Computed values

Within HSE06, TlAgS (P4/nmm) is found to have a theoretical E_g (direct) of 1.50 eV.

Within PBE, ScInF6 (P-31c) is found to have a D_calc of 3.74 g/cc, an energy above the lowest-energy combination of other phases of 20 meV atom⁻¹ and an atomisation energy per atom of 4.88 eV atom⁻¹.

PbFCl-type lead fluoride iodide was studied in HSE06+D3, where its theoretical bandgap energy equals 2.48 eV.

LiMn2F6 (P21/c) was studied in PBE, where its maximum local moment m_max equals 3.71 Bohr magnetons, its net magnetization equals 0.97 T, its magnitude of the spin polarisation P at the Fermi energy equals 100 % and its ferromagnetic stabilization energy relative to the lowest competing magnetic order equals 0.2 meV per magnetic atom.

In the lab, Zr2N2S (P63/mmc) shows an optical gap of 2.9 eV (film, nanostructure, 99 nm, ellipsometry). Within HSE06, Zr2N2S (P-3m1) is found to have a theoretical bandgap energy of 1.41 eV.

CrV2O6 (P42nm) was studied in r²SCAN+U, where its maximum local moment m_max equals 2.29 Bohr magnetons, its net magnetization equals 0.53 T and its ferromagnetic stabilization energy relative to the lowest competing magnetic order equals 5 meV per magnetic atom.

Mn4AsCl5 (Cmmm) was studied in r²SCAN+U, where its D_calc equals 3.57 g/cc and its energy above the lowest-energy combination of other phases equals 2 meV atom⁻¹.

MgCu4In (F-43m) was studied in r2SCAN, where its net magnetization equals 0.00 μB per atom.

potassium lithium molybdate (P63) was studied in PBE, where its D_calc equals 2.67 g/cc, its energy above the lowest-energy combination of other phases equals -3 meV atom⁻¹ and its atomisation energy per atom equals 5.22 eV atom⁻¹.

Within r2SCAN, EuMnBi2 (I4/mmm) is found to have a D_calc of 8.93 g/cc, an energy above the lowest-energy combination of other phases of 5 meV atom⁻¹, an atomisation energy per atom of 3.07 eV atom⁻¹ and an electronic DOS g(E_F) of 0.19 per eV per atom.

Within PBEsol, LiH6AsO6 (P31c) is found to have a ΔH_f of -1.28 eV atom⁻¹.

MnMoTeBr3 (Cmc21) was studied in r²SCAN+U+rVV10, where its atomic volume equals 30.3 Å³ per atom.

Within r²SCAN linear response, Monte Carlo, Th2MnAs2O2 (P-4m2) is found to have a Néel point calculated by the linear-response method of 175 K.

Within r2SCAN, ordered Cs0.5Li1.5CdSe2 (Imm2) is found to have a D_calc of 4.44 g/cc, an energy above the lowest-energy combination of other phases of 35 meV atom⁻¹ and an atomisation energy per atom of 2.94 eV atom⁻¹.

Within r²SCAN+U, CoAlF6 (Cmm2) is found to have a ΔH_f of -2.97 eV atom⁻¹.

Within r²SCAN+rVV10, ilmenite AgSbO3 (R-3) is found to have a D_calc of 6.78 g/cc, an energy above the lowest-energy combination of other phases of 21 meV atom⁻¹ and an atomisation energy per atom of 4.08 eV atom⁻¹.